{"compound": "monoclinic Ta10VMo", "space_group": "C2/m", "method": "DFT (r2SCAN)", "remark": "without LO-TO splitting", "highest zone-center phonon [cm⁻¹]": 228}
{"compound": "trigonal Cd2SnS2Te", "space_group": "P3m1", "system": "on the lattice of Cd2ZnS2Te", "method": "DFT (PBEsol)", "remark": "without LO-TO splitting", "highest zone-center phonon [cm⁻¹]": 321}
{"compound": "YInO3", "space_group": "P63/mmc", "measured": "YInO3 (P63cm): highest zone-centre phonon = 611 cm⁻¹ (powder, 295 K, Raman)", "method": "MACE-MPA-0 (machine-learned potential)", "remark": "without LO-TO splitting", "highest zone-center phonon [cm⁻¹]": 614}
{"compound": "orthorhombic TiS3", "space_group": "Cmcm", "system": "-1.5% biaxial strain in the (010) plane", "measured": "unstrained TiS3 (P21/m): highest zone-centre phonon = 559 cm⁻¹ (Ag diatomic S-S stretch, Raman)", "method": "PET-MAD-S 1.6+D3(BJ) (machine-learned potential)", "remark": "without LO-TO splitting", "highest zone-center phonon [cm⁻¹]": 568}
{"compound": "trigonal BaSi2", "space_group": "P-3m1", "measured": "BaSi2 (orthorhombic, Pnma): highest zone-centre phonon = 486 cm⁻¹ (film, Raman microscopy)", "method": "DFT (r2SCAN)", "remark": "without LO-TO splitting", "highest zone-center phonon [cm⁻¹]": 402}
{"compound": "tetragonal Ti2Pt2NiCuAl2", "space_group": "P-4m2", "method": "hybrid DFT (HSE06)", "remark": "without LO-TO splitting", "highest zone-center phonon [cm⁻¹]": 344}
{"compound": "tetragonal ordered Si0.5Ge0.1Sn0.4", "space_group": "I-4m2", "system": "at 8 GPa", "method": "hybrid DFT (HSE06)", "remark": "without LO-TO splitting", "highest zone-center phonon [cm⁻¹]": 410}
{"compound": "ScPt6Al", "space_group": "P4/mmm", "method": "PET-OMat-S (machine-learned potential)", "remark": "without LO-TO splitting", "highest zone-center phonon [cm⁻¹]": 259}
{"compound": "trigonal Li3LaAs2", "space_group": "P-3m1", "method": "PET-OMat-S (machine-learned potential)", "remark": "without LO-TO splitting", "highest zone-center phonon [cm⁻¹]": 404}
{"compound": "orthorhombic WZrTi2N4", "space_group": "Pmm2", "method": "SevenNet-l3i5 (machine-learned potential)", "remark": "without LO-TO splitting", "highest zone-center phonon [cm⁻¹]": 676}
{"compound": "Heusler MnRu2Sb", "method": "SevenNet-0 (machine-learned potential)", "remark": "without LO-TO splitting", "highest zone-center phonon [cm⁻¹]": 189}
{"compound": "calcite CaCO3", "space_group": "R-3c", "system": "+1.5% biaxial strain in the (10-10) plane", "measured": "CaCO3 (calcite, R-3c): highest zone-centre phonon = 1440 cm⁻¹ (powder, film, micro-Raman)", "method": "DFT (r2SCAN)", "remark": "without LO-TO splitting", "highest zone-center phonon [cm⁻¹]": 1438}
{"compound": "trigonal Ba2CdH6", "space_group": "P-3m1", "method": "DFT (PBEsol)", "remark": "without LO-TO splitting", "highest zone-center phonon [cm⁻¹]": 1177}
{"compound": "YScAg4", "space_group": "Cmmm", "method": "DFT (PBEsol)", "remark": "without LO-TO splitting", "highest zone-center phonon [cm⁻¹]": 213}
{"compound": "tetragonal Na2PbOTe", "space_group": "P4/mmm", "method": "DFT (PBEsol)", "remark": "without LO-TO splitting", "highest zone-center phonon [cm⁻¹]": 308}
{"compound": "CaCl2-type GeO2", "space_group": "Pnnm", "system": "at 4.5 GPa", "measured": "GeO2 (rutile-type, P42/mnm) at ambient pressure: highest zone-centre phonon = 873 cm⁻¹ (300 K, micro-Raman spectroscopy)", "method": "hybrid DFT (HSE06)", "remark": "without LO-TO splitting", "highest zone-center phonon [cm⁻¹]": 888}
{"compound": "wurtzite BeO", "space_group": "P6_3mc", "system": "+3.6% shear strain between [0001] and [1-100]", "measured": "unstrained BeO (bromellite, P63mc): highest zone-centre phonon = 1097 cm⁻¹ (Raman)", "method": "DFT (PBEsol)", "remark": "without LO-TO splitting", "highest zone-center phonon [cm⁻¹]": 873}
{"compound": "B2 NiMn", "space_group": "Pm-3m", "system": "+4.5% uniaxial strain along [111], other dimensions held", "method": "MEAM (force field)", "remark": "without LO-TO splitting", "highest zone-center phonon [cm⁻¹]": 303}
{"compound": "tetragonal B2NP", "space_group": "P-4m2", "system": "-3% biaxial strain in the (110) plane", "method": "PET-OMat-S (machine-learned potential)", "remark": "without LO-TO splitting", "highest zone-center phonon [cm⁻¹]": 999}
{"compound": "Cd4S2SeTe", "space_group": "Amm2", "method": "PET-OMat-S+D3(BJ) (machine-learned potential)", "remark": "without LO-TO splitting", "highest zone-center phonon [cm⁻¹]": 263}
{"compound": "trigonal ordered In0.25Ga0.75Te0.75S0.25", "space_group": "P3m1", "system": "-1% biaxial strain in the (0001) plane", "method": "rVV10", "remark": "without LO-TO splitting", "highest zone-center phonon [cm⁻¹]": 272}
{"compound": "tetragonal Ca6AgAuAl4", "space_group": "I4/mmm", "method": "DFT (PBEsol)", "remark": "without LO-TO splitting", "highest zone-center phonon [cm⁻¹]": 239}
{"compound": "tetragonal Ti2Co", "space_group": "I4/mcm", "system": "on the lattice of Zr2Co", "method": "DFT (r2SCAN)", "remark": "without LO-TO splitting", "highest zone-center phonon [cm⁻¹]": 216}
{"compound": "tetragonal ordered W0.5Mo0.5Ru", "space_group": "P4/mmm", "method": "DFT (LDA)", "remark": "without LO-TO splitting", "highest zone-center phonon [cm⁻¹]": 220}
{"compound": "tetragonal ordered PbS0.4Se0.6", "space_group": "I4/mmm", "method": "rev-vdW-DF2", "remark": "without LO-TO splitting", "highest zone-center phonon [cm⁻¹]": 185}
{"compound": "MgIn2Se4", "space_group": "I-42m", "system": "+1.6% biaxial strain in the (110) plane, other dimensions held", "method": "DFT (PBEsol)", "remark": "without LO-TO splitting", "highest zone-center phonon [cm⁻¹]": 272}
{"compound": "rhombohedral Ir4Ni", "space_group": "R-3m", "system": "-2% biaxial strain in the (0001) plane", "method": "PET-OMat-S (machine-learned potential)", "remark": "without LO-TO splitting", "highest zone-center phonon [cm⁻¹]": 251}
{"compound": "triclinic C4F12P2", "space_group": "P-1", "method": "rVV10", "remark": "without LO-TO splitting", "highest zone-center phonon [cm⁻¹]": 1115}
{"compound": "Cu3AsS4", "space_group": "Pmn21", "system": "+0.5% biaxial strain in the (100) plane", "method": "MACE-MPA-0 (machine-learned potential)", "remark": "without LO-TO splitting", "highest zone-center phonon [cm⁻¹]": 292}
{"compound": "tetragonal Tl2Ga2AlAs5", "space_group": "I-4m2", "method": "PET-OMAD-S (machine-learned potential)", "remark": "without LO-TO splitting", "highest zone-center phonon [cm⁻¹]": 344}
{"compound": "TiNbO4", "space_group": "I-4m2", "system": "+2% uniaxial strain along [001], other dimensions held", "method": "DFT (r2SCAN)", "remark": "without LO-TO splitting", "highest zone-center phonon [cm⁻¹]": 616}
{"compound": "tetragonal Fe2Ni3Ag", "space_group": "P4/mmm", "method": "PET-OMat-S (machine-learned potential)", "remark": "without LO-TO splitting", "highest zone-center phonon [cm⁻¹]": 272}